{"formula": "monoclinic BaLaPd₄As₄", "sg": "C2/m, #12", "xc": "SevenNet-l3i5 (machine-learned potential)", "V/N [Å³/atom]": 21}
{"formula": "rhombohedral CuSbTe₂ (copper antimony ditelluride)", "sg": "R3m, #160", "xc": "SevenNet-l3i5 (machine-learned potential)", "V/N [Å³/atom]": 32}
{"formula": "Al2O3", "sg": "R-3", "case": "+1.6% biaxial strain in the (0001) plane", "xc": "PBEsol", "V/N [Å³/atom]": 9, "observed": "unstrained Al2O3 (R-3c): volume 8.47 Å³/atom (diffraction)"}
{"formula": "In4Se3S", "sg": "Pm", "xc": "PBE+D3(BJ)", "V/N [Å³/atom]": 28}
{"formula": "cubic Cs₂AuInBr₆", "sg": "Fm3̄m, #225", "case": "under an applied pressure of 2 GPa", "xc": "PBE", "V/N [Å³/atom]": 33}
{"formula": "monoclinic PdPt₃SiGe₃", "sg": "Pm, #6", "case": "+1.6% biaxial strain parallel to (010)", "xc": "PBE", "V/N [Å³/atom]": 17}
{"formula": "InAlN2", "sg": "P3m1", "xc": "PET-OMAD-S (machine-learned potential)", "V/N [Å³/atom]": 13}
{"formula": "tetragonal Pb₂ZrTiO₆ (PZT 50/50)", "sg": "P4/mmm, #123", "xc": "PBE", "V/N [Å³/atom]": 14}
{"formula": "orthorhombic ordered TiSi₀.₅Ge₀.₅", "sg": "Pmmm, #47", "case": "uniaxial strain ∥ [100]: +1.6%", "xc": "PBEsol", "V/N [Å³/atom]": 15}
{"formula": "trigonal In₅GaP₆", "sg": "P3m1, #156", "case": "uniaxial strain ∥ [0001]: +0.75%", "xc": "PBEsol", "V/N [Å³/atom]": 25}
{"formula": "TiSO5", "sg": "Pnma", "xc": "PBEsol", "V/N [Å³/atom]": 14, "observed": "volume 12.95 Å³/atom (298 K, diffraction)"}
{"formula": "monoclinic NbW₃CN₃", "sg": "Cm, #8", "xc": "PBE", "V/N [Å³/atom]": 12}